Zn2MgSrGe2 [P-3m1], -1.6% (0001) biaxial strain
functional: PET-MAD-S 1.6 (machine-learned potential)
atomic volume: 20.4 Å3/atom

IrCdLiH6 [F-43m]
functional: BLYP+D3(BJ)+SOC
K0: 68 GPa

RhW [Pmma]
functional: r²SCAN
dimensionless electron–phonon coupling λel-ph: 0.601
electron MFP at 300 K: 6.108 nm

MgBeCd4Se2Te4 [C2]
functional: LDA
calculated lowest direct band-gap energy E_dir: 0.723 eV

sodium metaborate [Cmc2_1], uniaxially strained by +1.5% along [010]
functional: PET-OMat-S+D3(BJ) (machine-learned potential)
remark: doubtful: it relaxed to a cell whose proportions differ from the given one's by over 8%
energy difference ΔE with respect to the unstrained lattice: 0.638 meV atom⁻¹
applied uniaxial stress (σ > 0 for tension): 1.241 GPa

scheelite-type yttrium orthovanadate, -3% (100) biaxial strain
functional: r²SCAN+D3(BJ)
atomic volume: 11.3 Å3/atom
observed: unstrained YVO4 (I41/amd): volume 13.28 Å³/atom (diffraction)

CuLaSb [P6_3/mmc]
functional: HSE06
remark: doubtful: it includes the strain energy of another functional's geometry
ΔHf: -0.96 eV/atom

Ga5InAs5Sb [P3m1]
functional: PBEsol
remark: without LO-TO splitting
highest-frequency Γ mode without LO–TO splitting: 260 cm^-1